Simulation summary

[PBEsol+SOC] Mo2Mn3Si (#166), in the unit cell of Nb2Mn3Si: density of states within about 0.2 eV of the Fermi energy = 1.017 states/eV per atom, maximum local spin moment = 1.528 μB, maximum on-site orbital magnetic moment (absolute value) = 0.016 μB
[SCAN] HfNbPd (#129), in the unit cell of HfNbAg: density of states within about 0.2 eV of the Fermi energy = 0.776 states/eV per atom
[PBEsol] A15 V3Si (Pm-3n), -0.8% uniaxial strain along [111]: density of states within about 0.2 eV of the Fermi energy = 1.531 states/eV per atom, E_strain = 0.268 meV per atom, σ_uniaxial (tensile > 0) = -1.272 GPa
[TM] Ca3ZnAl3Sn2 (P-62m): density of states within about 0.2 eV of the Fermi energy = 0.362 states/eV per atom
[LDA] Cu2SnTe3 (#44), +1.6% (001) biaxial strain: density of states within about 0.2 eV of the Fermi energy = 0.138 states/eV per atom, E_strain = 2.813 meV per atom, average in-plane stress (σ_xx + σ_yy)/2 (tensile > 0) = 0.997 GPa
[HSE06] VCrIr3Mn3 (P-6m2), -2% uniaxial strain along [11-20] (remark: doubtful: the cells may differ in a second way, such as a distortion that only some of them made, so their differences needn't come from the stated change): density of states within about 0.2 eV of the Fermi energy = 0.603 states/eV per atom, E_strain = -27.00 meV per atom, σ_uniaxial (tensile > 0) = -2.946 GPa
[PBEsol+SOC] HfTi2SSe5 (#156): density of states within about 0.2 eV of the Fermi energy = 0.240 states/eV per atom
[HSE06] LuO3 (Cmcm), +2% biaxial strain in the (001) plane: density of states within about 0.2 eV of the Fermi energy = 0.303 states/eV per atom, E_strain = 4.866 meV per atom, average in-plane stress (σ_xx + σ_yy)/2 (tensile > 0) = 3.312 GPa
[r2SCAN] Fe2NiGa (F-43m): density of states within about 0.2 eV of the Fermi energy = 0.488 states/eV per atom, Fermi velocity averaged over the Fermi surface = 4.446 10⁵ m/s, near-E_F spin polarization = -25.17 %, maximum local spin moment = 2.877 μB
[PBEsol+U+SOC] Lu3As2Bi (#164): density of states within about 0.2 eV of the Fermi energy = 0.271 states/eV per atom
[HISS] Zr4RuAlN2 (#187): density of states within about 0.2 eV of the Fermi energy = 0.388 states/eV per atom
[r2SCAN] BaIrSiO6 (P312), +2% uniaxial strain along [11-20], other dimensions held: density of states within about 0.2 eV of the Fermi energy = 0.201 states/eV per atom, near-E_F spin polarization = 62.16 %, maximum local spin moment = 1.260 μB, E_strain = 4.058 meV per atom, σ_uniaxial (tensile > 0) = 4.630 GPa
[vdW-DF3-opt1] Ga4PN2Sb (#6): density of states within about 0.2 eV of the Fermi energy = 0.152 states/eV per atom
[HISS] Hf2TaSe4Te2 (#12) (remark: doubtful): density of states within about 0.2 eV of the Fermi energy = 0.230 states/eV per atom
[r2SCAN+SOC] SiSn (#8), under an applied pressure of 6 GPa: density of states within about 0.2 eV of the Fermi energy = 0.044 states/eV per atom
[HSE12s] L10 iron platinum: density of states within about 0.2 eV of the Fermi energy = 0.339 states/eV per atom, near-E_F spin polarization = -42.97 %, maximum local spin moment = 3.613 μB [experiment: ordered moment 2.8 μB (for Fe, by neutron diffraction, on a bulk sample)]
[HSE06] WSiC2 (#31): density of states within about 0.2 eV of the Fermi energy = 0.322 states/eV per atom
[LDA] TcNiPdSe6 (#149) (remark: doubtful: a missing or small moment may come from starting with too little spin, or none): density of states within about 0.2 eV of the Fermi energy = 0.864 states/eV per atom, maximum local spin moment = 0.008 μB
[revTPSS] LaAu2Ga2 (#139): density of states within about 0.2 eV of the Fermi energy = 0.534 states/eV per atom
[PBEsol+SOC] antiperovskite tetramanganese nitride (#221): density of states within about 0.2 eV of the Fermi energy = 1.093 states/eV per atom, maximum local spin moment = 3.651 μB, maximum on-site orbital magnetic moment (absolute value) = 0.003 μB [experiment: ordered moment 3.85 μB (ε, for Mn, 77 K, Mn I site, neutron diffraction)]
[HSE12] Ti6C (#65): density of states within about 0.2 eV of the Fermi energy = 0.384 states/eV per atom
[PBEsol] InZrAg (#194), in the unit cell of MgZrAg: density of states within about 0.2 eV of the Fermi energy = 0.723 states/eV per atom, ħω_p (directional average) = 4.858 eV, in-plane Drude plasma frequency = 3.012 eV, c-axis unscreened plasma energy = 7.256 eV, ρ × λ (directional average) = 10.60 10⁻¹⁶ Ω m², (ρλ)_ab = 23.24 10⁻¹⁶ Ω m²
[PBEsol] CaIr2SiPb (#107): density of states within about 0.2 eV of the Fermi energy = 0.310 states/eV per atom, shear modulus (VRH average) = 54.88 GPa, E_Hill = 139.9 GPa, C11 = 195.2 GPa, C12 = 86.09 GPa, C13 = 66.72 GPa
[SCAN+rVV10] InRhPdZn (#216): density of states within about 0.2 eV of the Fermi energy = 0.463 states/eV per atom, Fermi velocity averaged over the Fermi surface = 5.574 10⁵ m/s
[AM05] Hf2CrN3 (#71): density of states within about 0.2 eV of the Fermi energy = 0.308 states/eV per atom, near-E_F spin polarization = -21.95 %, maximum local spin moment = 2.383 μB
[r2SCAN] delta′-dititanium nitride, -2% (100) biaxial strain: density of states within about 0.2 eV of the Fermi energy = 0.443 states/eV per atom, E_strain = 12.48 meV per atom, average in-plane stress (σ_xx + σ_yy)/2 (tensile > 0) = -8.102 GPa
[LDA] BaCuAs (#194): density of states within about 0.2 eV of the Fermi energy = 0.156 states/eV per atom
[MS-PBEl] TaMoZnPt (Pmmm): density of states within about 0.2 eV of the Fermi energy = 0.754 states/eV per atom, Fermi velocity averaged over the Fermi surface = 3.911 10⁵ m/s
[HSE12s] ZrHfZn4 (#216): density of states within about 0.2 eV of the Fermi energy = 1.104 states/eV per atom
[HSE06] MgPt2In (I4/mmm), -1.5% biaxial strain in the (001) plane: density of states within about 0.2 eV of the Fermi energy = 0.177 states/eV per atom, Fermi velocity averaged over the Fermi surface = 13.74 10⁵ m/s, E_strain = 4.412 meV per atom, average in-plane stress (σ_xx + σ_yy)/2 (tensile > 0) = -3.169 GPa
[vdW-DF2] TiWGe (#107): density of states within about 0.2 eV of the Fermi energy = 0.459 states/eV per atom, Fermi velocity averaged over the Fermi surface = 2.962 10⁵ m/s
[WC] VMoSi3Ge (#8), +4.5% (100) biaxial strain: density of states within about 0.2 eV of the Fermi energy = 0.388 states/eV per atom